Calculated properties

compound & space group & case & method & remark & result & observed \\
\hline
β-Cr2N & P-31m & +0.75% biaxial strain in the (0001) plane & r2SCAN+rVV10 & - & calculated electronic band gap 0.0 eV & unstrained Cr2N (P-31m): band gap 0 eV (metallic, no gap) \\
cubic TaSTe & F-43m, cubic & - & PET-OMat-S (machine-learned potential) & doubtful: the cell is unstable against strain in DFT & speed of sound (longitudinal, polycrystalline) 3.177 km/s; transverse sound velocity vt of the polycrystalline aggregate 1.401 km/s; θD^el 161.4 K & - \\
monoclinic ordered Hf0.25Ti0.75Si & Pm, monoclinic & - & PET-MAD-S 1.6 (machine-learned potential) & - & cell volume per atom 15 Å3/atom & - \\
orthorhombic NiCoF4 & Cmmm, orthorhombic & - & PBE0 & - & calculated electronic band gap 5.5 eV & - \\
Sm2Y2ZrFe25 & Cmmm & - & DFT-PBE & - & a-axis length 4.995 Å; cell length b 43.15 Å; unit cell dimension c 3.938 Å & - \\
rhombohedral ordered LiTa0.5Nb0.5S3 & R3, rhombohedral & +2% biaxial strain in the (0001) plane & HSE06@PBE & - & calculated electronic band gap 1.9 eV & - \\
rhombohedral ordered AlP0.5Sb0.5 & R3m, rhombohedral & at 6 GPa & DFT-PBEsol & - & lowest optical phonon frequency at Γ (imaginary shown as negative) 54.36 1/cm & - \\
monoclinic Nb5Ti2 & C2/m, monoclinic & - & MACE-MPA-0 (machine-learned potential) & - & formation energy 0.0 eV atom⁻¹ & - \\
GeInSbTe4 & - & 2D sheet & DFT-PBE & doubtful & E_vac − E_VBM 5.2 eV & - \\
Mn3Al & I4/mmm & -2% biaxial strain in the (001) plane & DFT-PBEsol & - & cell volume per atom 12 Å3/atom & - \\
orthorhombic CaMgF4 & Cmmm, orthorhombic & - & SevenNet-l3i5 (machine-learned potential) & - & cell volume per atom 14 Å3/atom & - \\
orthorhombic PbBaPI & Pmm2, orthorhombic & at 1.5 GPa & DFT (LDA) & - & cell volume per atom 42 Å3/atom & - \\
hexagonal Co6Ta7C8 & P6/m, hexagonal & - & DFT-PBE & - & highest spin moment of any atom 0.000 μB & - \\
hexagonal germanium dioxide & P6322, hexagonal & - & SevenNet-0 (machine-learned potential) & - & cell volume per atom 18 Å3/atom & GeO2 (P42/mnm): volume 9.23 Å³/atom (diffraction) \\
Fe3Co2Mn & P-3m1 & +1% biaxial strain in the (10-10) plane & AM05 & - & total magnetic moment per atom 2.1 μB per atom & - \\
orthorhombic Ga2Nb3Zr3 & Pmm2, orthorhombic & - & WC & doubtful: it includes the strain energy of another functional's geometry & formation energy -0.2 eV atom⁻¹ & - \\
orthorhombic TlSbSeTe & Pmm2, orthorhombic & - & DFT (LDA) & - & cell volume per atom 28 Å3/atom & - \\
tetragonal InKSe2 & P-4m2, tetragonal & - & WC & - & lowest optical phonon frequency at Γ (imaginary shown as negative) 35.30 1/cm & - \\
PtZrS4 & - & 2D sheet & DFT (LDA) & - & CBM depth below vacuum 5.4 eV & - \\
hexagonal InB3N4 & P-6m2, hexagonal & - & PBE+D3(BJ) & - & volumetric mass density 3.490 g cm⁻³; average nearest-neighbor distance 1.701 Å; a-axis length 2.946 Å; mean bond length between the In site and its 3 nearest neighbours 1.701 Å & - \\
rhombohedral ordered Cd0.5Zn0.5O & R-3m, rhombohedral & on the lattice of MgZnO2 & DFT-r2SCAN & - & direction-averaged hole mass mh (harmonic mean) 0.689 m_0 & - \\
monoclinic Pb6SSe5 & P2/m, monoclinic & - & DFT-PBE & doubtful & direction-averaged hole mass mh (harmonic mean) 0.131 m_0 & - \\
Cs2SnBrClI4 & I4mm & - & DFT-PBE & - & formation energy -1.2 eV atom⁻¹ & - \\
TiHf2S6 & - & 2D sheet, +0.5% biaxial strain in its plane & DFT-PBEsol & - & average nearest-neighbor distance 2.471 Å; z_max − z_min of the atomic positions 2.938 Å; shortest Ti–X distance (X in the first shell) 2.425 Å; maximum first-shell bond length around titanium 2.445 Å & - \\